Q: What does GGA-PBEsol give for MgSnP (100) [P4/nmm, No. 129] (17.5 Å slab)?
A: The work function is 3.89 eV.

Task: estimate the r²SCAN result for HfNb2VN4 [P3m1, No. 156].
Answer: density of states within about 0.4 eV of the Fermi level 0.304 states/eV per atom

Q: What does GGA-PBEsol give for a (001) film of HfNb2Ge (about 8 Å thick (on the ordered crystal's own axes), with Ta for the outermost Nb)?
A: The work function is 4.38 eV.

Q: What does r2SCAN+rVV10 give for CoCu2Al4 (11-20) [R-3m, No. 166] (4.1 Å slab)?
A: The net moment is 0.29 μB per atom.

Q: What does SG4 give for Tl2HgSiSe4 (100) [I-42m, No. 121] (11.9 Å slab)?
A: The electron affinity is 4.35 eV.

Task: estimate the r²SCAN result for Y substituting for Sr in RaSrBr4 [R-3m] (1 in 4).
Answer: lattice constant a 5.402 Å, lattice constant c 26.19 Å, mean distance from the doped site to its 8 nearest neighbours 3.146 Å and change in volume per atom -1.820 %

Task: estimate the DFT-LDA result for V2Mo (110) [I4/mmm, No. 139] (6.4 Å slab) (remark: doubtful: it includes the strain energy of another functional's geometry).
Answer: surface energy 3.15 J/m²

Task: estimate the GGA-PBEsol result for KTbS2 (11-20) [R-3m, No. 166] (4.0 Å slab) (remark: doubtful: the run may have ended in a false, metastable or unconverged electronic or spin state).
Answer: work function 3.68 eV

Q: What does rev-vdW-DF2 give for a neutral H interstitial in BaCu2GeS4 [P3121] (24-atom cell) (remark: doubtful: the moment doesn't fit the electron count, so bands are partly filled on this k-mesh)?
A: The net spin moment of the cell is 0.679 μB and the largest spin moment on one atom is 0.128 μB.

Task: estimate the DFT-LDA result for the (11-20) surface of Cd4ZnS5 [R3m] (4.0 Å film).
Answer: ionization potential 6.29 eV

Q: What does MACE-MPA-0 (machine-learned potential) give for Cs2Rb2K4PdPt3Te8 [P1]?
A: The energy of formation is -0.83 eV per atom.

Q: What does HSE give for Pd2Au3CuSn6 [P-3m1, No. 164]?
A: The density of states within about 0.4 eV of the Fermi level is 0.310 states/eV per atom.

Q: What does r2SCAN+SOC give for Ti at the Sc position in Sc2Ir6B [Fm-3m, No. 225] (sublattice concentration 1/8)?
A: The substitution energy is 0.04 eV.

Q: What does MACE-MPA-0 (machine-learned potential) give for LiAgMn2TiSe6 [P312, No. 149]?
A: The shear modulus (Hill average) is 13.50 GPa, the Young's modulus (Hill average) is 36.95 GPa, the highest zone-centre vibration of the computed cell is 268.6 cm⁻¹, the energy of mixing from Ag2Mn2TiSe6 and Li2Mn2TiSe6 in the P-31m structure is -2.179 meV/atom, the Poisson's ratio (Hill average) is 0.368 and the longitudinal speed of sound in a polycrystal is 3.446 km/s.

Q: What does GGA-PBEsol give for a neutral Mn vacancy (site 1 of 2) in Mn2Ni [Pnma] (24-atom cell) (remark: doubtful)?
A: The mean outward shift of the defect site's first shell of neighbours is -0.027 Å and the largest shift of a host atom is 0.124 Å.

Q: What does rVV10 give for As substituting for Se (site 1 of 4) in Sc2GeSe4 [R3m] (1 in 16)?
A: The density of states within about 0.4 eV of the Fermi level is 0.265 states/eV per atom.

Task: estimate the r2SCAN+D4 result for FrAuSe (100) [Cmcm, No. 63] (7.3 Å slab).
Answer: ionization potential 4.18 eV

Task: estimate the r²SCAN result for the neutral Al vacancy (site 2 of 3) in Y2NiAl8 [P4/mmm, No. 123] (supercell size: 33 atoms).
Answer: mean outward shift of the defect site's first shell of neighbours -0.005 Å and largest shift of a host atom 0.041 Å

Task: estimate the r2SCAN+D3(BJ) result for a sheet of HfTi2VSe8 [P2/m] (1 layer).
Answer: cleavage energy 0.42 J/m²

Q: What does r2SCAN+rVV10 give for Cd2ZnSe3 (11-20) [P3m1, No. 156] (4.2 Å slab)?
A: The theoretical smallest direct gap is 2.404 eV.
Experimentally, bulk Cd2ZnSe3 (alloy, P63mc) has a band gap of 1.99 eV (295 K, photoluminescence).

Task: estimate the GGA-PBEsol result for the (100) surface of Fe4Pt2Pd2Ni [C2/m] (21.5 Å film).
Answer: surface energy 2.24 J/m²

Q: What does HSE give for Ru substituting for Cu in Cu3Sn [P63/mmc] (1 in 18)?
A: The density of states within about 0.4 eV of the Fermi level is 0.258 states/eV per atom.

Task: estimate the LAK result for Sr2Zr3O8 [C2/m].
Answer: theoretical band gap 4.57 eV

Q: What does r²SCAN give for SnGe7 [C2/m, No. 12]?
A: The density of states within about 0.4 eV of the Fermi level is 0.033 states/eV per atom.

Task: estimate the PET-OMat-S (machine-learned potential) result for Hf3Nb3B4 [Amm2, No. 38].
Answer: shear modulus (Hill average) 112.6 GPa, Young's modulus (Hill average) 283.0 GPa, highest zone-centre vibration of the computed cell 646.5 cm⁻¹, energy of mixing from Nb3B2 and Hf3B2 in the P4/mbm structure -14.61 meV/atom, Poisson's ratio (Hill average) 0.257 and longitudinal speed of sound in a polycrystal 5.747 km/s

Q: What does r2SCAN+SOC give for NbCu2Zn3 (110) [P4/mmm, No. 123] (4.0 Å slab)?
A: The work function is 4.36 eV.

Task: estimate the GGA-PBEsol result for MgTe [Cmc21, No. 36].
Answer: volume 33.4 Å³ per atom
Measurements on MgTe (P63mc) find a volume of 32.42 Å³/atom (diffraction).

Q: What does PET-OMAD-S+D3(BJ) (machine-learned potential) give for Ba3SiCl2 (100) [Immm, No. 71] (7.0 Å slab)?
A: The surface energy is 0.64 J/m².

Q: What does GGA-PBEsol give for BaAg5Zn2 [Immm, No. 71]?
A: The bulk modulus is 67 GPa.

Task: estimate the PBEsol+DMFT result for a (001) thin film of Fe2Pd6Ag (thickness ≈ 8 Å, indices referred to the ordered cell).
Answer: largest lasting moment of a d shell in the paramagnet 3.098 μB and largest instantaneous moment of a d shell 3.171 μB

Q: What does rMS-RPBEl give for Nb8In [I4/mmm, No. 139]?
A: The density of states within about 0.2 eV of the Fermi level is 1.030 states/eV per atom.

Task: estimate the HSE result for As at the Ge position in Zr3TiVGe3 [P-31m, No. 162] (sublattice concentration 1/12).
Answer: density of states within about 0.4 eV of the Fermi level 0.377 states/eV per atom